{"formula": "cubic ZrO2", "sg": "#225", "xc": "HSEsol", "remark": "without LO-TO splitting", "highest-frequency Γ mode without LO–TO splitting [1/cm]": 592, "measured": "ZrO2 (monoclinic, P21/c): highest zone-centre phonon = 753 cm⁻¹ (powder, Raman spectroscopy)"}
{"formula": "Ge3 La5", "sg": "#193", "xc": "PBE+D3", "formation enthalpy [eV/atom]": -0.71}